Computed values

According to SevenNet-l3i5 (machine-learned potential), a (11-20)-oriented surface of AgCuAl2O4 (silver copper aluminum oxide) (#187) (film thickness 4.4 Å) has a γ_surf of 1.23 J/m².

At the rSCAN level, a Zn dopant on an Ag site (site 3 of 3) in Ag3Sb (silver antimonide) (#25) (with 16.7% zinc) shows a DOS near EF (about ±0.4 eV) of 0.314 states/eV per atom.

At the r²SCAN level, intermetallic ZrTi3Pd4Sn4 (#215) shows an effective mass of electrons of 0.83 m0.

According to LDA, a sheet of WMoS4 (C2/m) (1 layer) has a conduction band minimum below the vacuum level of 4.27 eV.

According to r²SCAN, the (110) surface of NbN (I41md) (9.3 Å film) has a γ_surf of 2.95 J/m².

According to HSE06+D3(BJ), a (010)-oriented surface of H-LaBO3 (#11) (film thickness 5.1 Å) has a theoretical bandgap of 5.26 eV.

According to PBEsol, the (010) surface of ZrS2 (P21/c) (6.3 Å film) has a conduction band minimum below the vacuum level of 3.56 eV.

Measurements on YTaO4 (P2/c) find an optical gap of 5.1 eV (at an unstated temperature, from absorption and luminescence, on a powder). At the HSE06@PBE level, M'-YTaO4 (P2/c) shows a theoretical bandgap of 5.94 eV.

At the r²SCAN+D3(BJ) level, Hf3SSe5 (#146) shows a formation enthalpy of -1.62 eV per atom.

According to PBE+D3(BJ), a two-dimensional crystal of beta-InSe (thickness of 3 layers) has an ionisation energy of 5.51 eV.

At the PBEsol level, a (11-20)-oriented surface of ScTaC2 (scandium tantalum carbide) (#166) (film thickness 6.4 Å) (remark: doubtful: it includes the strain energy of another functional's geometry) shows a γ_surf of 3.35 J/m².

At the LDA level, a (010)-oriented surface of GeCSi6 (#8) (film thickness 7.3 Å) shows a DOS near EF (about ±0.2 eV) of 0.218 states/eV per atom.

At the rSCAN level, a Se dopant on a S site (next to 3 Zn) in a sheet of ZnIn2S4 (zinc indium sulfide) (1 of 16 replaced) shows a theoretical electronic gap between occupied and empty levels of 0.000 eV.

At the PBE level, a (0001)-oriented surface of intermetallic Rb3Bi (#194) (film thickness 11.6 Å) shows a conduction band minimum below the vacuum level of 2.10 eV.

At the PBEsol level, a (10-10) film of K2RhF6 (about 10 Å thick, with Rb for the outermost K) shows a largest local magnetic moment (spin contribution) of 0.526 μB.

At the HSE06 level, S substituting for Se in a sheet of Al2TeSe (1 in 12) (remark: doubtful) shows an ionisation energy of 5.78 eV.

At the PBE level, a neutral Se-on-S antisite in a sheet of GeSSe (calculated in a cell of 48 atoms) (remark: doubtful) shows an ionisation energy of 6.01 eV.

At the r²SCAN+rVV10 level, a (10-10)-oriented surface of NbSiC2 (#186) (film thickness 11.0 Å) shows a workfunction of 4.13 eV.

At the LDA level, a (11-20)-oriented surface of Ta2CN (#156) (film thickness 8.1 Å) shows a workfunction of 4.23 eV.

At the PW91 level, a neutral H vacancy (4-fold site) in cotunnite-type CaH2 (Pnma) (24-atom cell) (remark: doubtful) shows a net μ_spin per cell of 1 μB and a largest local magnetic moment (spin contribution) of 0.041 μB.

According to PBE, a (111)-oriented surface of cubic Mg2Ge (film thickness 11.0 Å) (remark: doubtful: it includes the strain energy of another functional's geometry) has a γ_surf of 0.57 J/m².

According to SCAN, δ-WN (P-6m2) has a DOS near EF (about ±0.2 eV) of 0.513 states/eV per atom and a mean Fermi speed of 7.099 10⁵ m/s.

At the PBE level, Sn2Si3CGe4 (#8) shows a lowest ω_opt(Γ) (< 0 if imaginary) of 43.42 1/cm.

According to r²SCAN+rVV10, CrMoO6 (chromium molybdenum oxide) (#11) (remark: doubtful: it includes the strain energy of another functional's geometry) has a formation enthalpy of -1.80 eV per atom.